Simulation summary

We ran GGA-PBEsol on cubic CaCu3O12Sn4 in No. 204 and found that its maximum site-projected spin moment is 0.600 μ_B.
When a two-dimensional crystal of trigonal GeP in No. 164 (number of layers: 1) is calculated with HSE06+D3(BJ), the calculated smallest valence-to-conduction band gap at the same k-point is 2.921 eV. When bulk GeP (C2/m) is measured, the band gap is 0.9 eV.